First-principles data

formula & symmetry & case & method & V/N [Å³ per atom] & measured \\
\hline
ordered CdS$_{0.25}$Se$_{0.75}$ & P$\bar{4}$3m, cubic & - & GGA-PBEsol & 27.3 & - \\
SnSe$_2$ & R$\bar{3}$m, rhombohedral & at 6 GPa & LDA & 22.1 & SnSe2 (P-3m1) at ambient pressure: volume = 25.73 Å³/atom (diffraction) \\